First-principles data

Q: What does r2SCAN give for PdTl2F6 (Fm-3m) (-2.25% uniaxial strain along [110]) (remark: doubtful: two programs disagree under PBEsol)?
A: The theoretical electronic band gap is 1.91 eV.

Task: estimate the HISS result for AlIn4N4P (Imm2, orthorhombic).
Answer: theoretical electronic band gap 0.67 eV

Task: estimate the SCAN+rVV10 result for B2 RuV (Pm-3m, cubic) (-3% isotropic strain within the (111) plane).
Answer: theoretical electronic band gap 0.00 eV
Experiment gives unstrained RuV (CsCl type, Pm-3m) a band gap of 0 eV (a metal, no gap).

Q: What does r²SCAN+SOC give for AgLaPt2Zn2 (Cccm, orthorhombic) (lattice fixed to that of LaAgPt2Al2)?
A: The theoretical electronic band gap is 0.00 eV.

Q: What does vdW-DF2 give for Se4Sn3Te2 (P-3m1, trigonal) (lattice fixed to that of Pt3Se4Te2)?
A: The theoretical electronic band gap is 0.00 eV.

Task: estimate the LAK result for alpha-sodium aluminum dioxide (R-3m, rhombohedral).
Answer: theoretical electronic band gap 6.12 eV

Q: What does OFR2 give for Ag2PdY3 (P-3m1, trigonal)?
A: The theoretical electronic band gap is 0.00 eV.

Q: What does HISS give for AgGaGeSe4 (I-4, tetragonal) (lattice fixed to that of AgGaSiSe4)?
A: The theoretical electronic band gap is 2.69 eV.
In experiments on unstrained Ag0.5Ga0.5Ge0.5Se2 (alloy, I-42d), the band gap is 1.86 eV.

Q: What does HSE06 give for HSY (P63/mmc, hexagonal) (+2% biaxial strain parallel to (11-20), zero out-of-plane strain)?
A: The theoretical electronic band gap is 2.90 eV.

Task: estimate the HSE06 result for SnGe2 (P-3m1) (+1% biaxial strain in the (0001) plane, other dimensions held).
Answer: theoretical electronic band gap 0.00 eV

Task: estimate the GLLB-SC result for Al2PAs (P3m1).
Answer: theoretical electronic band gap 2.96 eV

Q: What does LDA give for MgS2SeZn2 (I-4m2, tetragonal) (+0.75% shear, axes [110] and [001])?
A: The theoretical electronic band gap is 2.11 eV.

Task: estimate the PBEsol result for Ru7Ti (Cmm2, orthorhombic).
Answer: theoretical electronic band gap 0.00 eV

Task: estimate the r²SCAN+rVV10 result for beta-hafnium nitride bromide.
Answer: theoretical electronic band gap 2.11 eV

Q: What does LDA give for CdHg3Te4 (Pmm2, orthorhombic)?
A: The theoretical electronic band gap is 0.00 eV.

Q: What does PBEsol give for AlAs2Ga2InSb2 (Cm, monoclinic) (under uniaxial strain of -3% in the [001] direction, other dimensions fixed)?
A: The theoretical electronic band gap is 0.20 eV.

Task: estimate the LDA result for CuHfRh2 (Fm-3m, cubic).
Answer: theoretical electronic band gap 0.00 eV

Q: What does PBEsol+D3(BJ) give for GaAl2Sb3 (I-4m2) (at 1.5 GPa)?
A: The theoretical electronic band gap is 0.77 eV.

Q: What does B3PW91 give for CsTlHfF6 (P312)?
A: The theoretical electronic band gap is 6.86 eV.

Task: estimate the HSE06 result for BaPdTe (F-43m, cubic) (lattice fixed to that of CaPdTe).
Answer: theoretical electronic band gap 1.44 eV

Q: What does HSE06 give for BeCdS4Zn2 (R3m, rhombohedral)?
A: The theoretical electronic band gap is 2.89 eV.

Q: What does HSE06 give for Rb2PdHg2Cl8 (C2/m) (+2.25% shear strain between [010] and [001])?
A: The theoretical electronic band gap is 3.37 eV.

Task: estimate the HSE06 result for AuCdCuGeTe4 (I-4, tetragonal).
Answer: theoretical electronic band gap 0.35 eV

Task: estimate the GW (G0W0@r²SCAN) result for AlBCu2Se4 (I-4, tetragonal) (uniaxial [001] strain of +3%).
Answer: theoretical electronic band gap 2.20 eV

Task: estimate the HISS result for Ge2Si3Sn (P3m1, trigonal).
Answer: theoretical electronic band gap 0.54 eV

Q: What does vdW-DF3-opt1 give for As2La3S (Immm, orthorhombic)?
A: The theoretical electronic band gap is 0.00 eV.

Task: estimate the revTPSS result for COZr2 (R3m, rhombohedral).
Answer: theoretical electronic band gap 0.00 eV

Task: estimate the HSE06 result for Ag2AlInSe6Zn2 (P1, triclinic).
Answer: theoretical electronic band gap 1.24 eV

Task: estimate the HSE12 result for In2N (P63mc, hexagonal).
Answer: theoretical electronic band gap 0.00 eV

Q: What does PBEsol+U give for CuGeInO4 (I-4, tetragonal)?
A: The theoretical electronic band gap is 0.00 eV.

Q: What does HSE06 give for Pt3Zn5 (Cmmm, orthorhombic)?
A: The theoretical electronic band gap is 0.00 eV.

Q: What does AM05 give for Cu3Ni (I4/mmm, tetragonal)?
A: The theoretical electronic band gap is 0.00 eV.
Measurements on Cu0.75Ni0.25 (alloy, Fm-3m) find a band gap of 0 eV (metallic, no gap).